Simulation summary

[r2SCAN+rVV10] AgC6F5 (Cmcm): percent change in lattice parameter a per 1% change in volume = 0.42, axial strain ε_b (%) at a volume strain of 1% = 0.27, % change in c per 1% change in cell volume = 0.30
[GGA-PBEsol] As₂BaCr₂ (I4/mmm, No. 139): bulk resistivity at room temperature = 67.0 μΩ cm [measured: resistivity = 136 μΩ cm (ThCr2Si2 type tetragonal, single crystal, in the basal plane, 300 K, electrical transport)]